DFT results

PBE run on FeNiB in Fmmm, no. 69, (010) biaxial strain, ε∥ = -3%, ε⊥ = 0 finished: density of states within about 0.2 eV of the Fermi level = 0.831 states/eV per atom, spin polarisation near the Fermi level = -7.80 %, largest spin moment on one atom = 1.601 μB, energy relative to the unstrained cell = 31.31 meV/atom, mean in-plane stress, positive in tension = -19.22 GPa
PET-OMAD-S (machine-learned potential) run on tetragonal tungsten silicide in I4/mmm, no. 139 finished: volume = 13.4 Å³/atom; vs experiment: volume 13.48 Å³/atom (diffraction)
rSCAN run on defect chalcopyrite CdAl2Te4 in I-4, no. 82 finished: hole mass (harmonic mean over directions) = 0.309 m_e
PBEsol run on nickel monoboride in Cmcm, no. 63, -0.75% strain applied along the [001] axis finished: density of states within about 0.2 eV of the Fermi level = 0.280 states/eV per atom, mean Fermi velocity = 4.759 10⁵ m/s, energy relative to the unstrained cell = 0.401 meV/atom, uniaxial stress, positive in tension = -2.073 GPa
PBEsol run on KLaAu4O8 in I-4 finished: formation energy = -1.10 eV/atom
LAK run on TaRu2Al in P4/mmm, no. 123 finished: volume = 15.1 Å³/atom
PBE run on ZrTi2GeO8 in P2, no. 3, +1.5% strain applied along the [010] axis finished: lattice constant a = 5.379 Å, lattice constant b = 5.501 Å, lattice constant c = 5.655 Å, density = 4.370 g/cm³, mean distance to the nearest neighbour = 1.944 Å, shortest distance from Zr to its first shell of neighbours = 2.055 Å
HSE06+D3(BJ)-ATM run on LuSiGeNbO8 in I-4m2, no. 119, under 2 GPa pressure finished: calculated smallest direct gap = 4.629 eV
r2SCAN run on Cs2LiNi3F12 in C2/m, no. 12 finished: net magnetic moment = 0.06 μB/atom
PBE run on MoRu in P-6m2, no. 187, -1.2% biaxial strain parallel to (0001) (remark: without LO-TO splitting) finished: highest zone-center phonon frequency = 149 cm-1
PET-OMat-S (machine-learned potential) run on WMo3N4 in P2/m, no. 10 (remark: without LO-TO splitting) finished: highest zone-center phonon frequency = 600 cm-1
WC+SOC run on InGa2Sb3 in P63mc finished: calculated band gap = 0.00 eV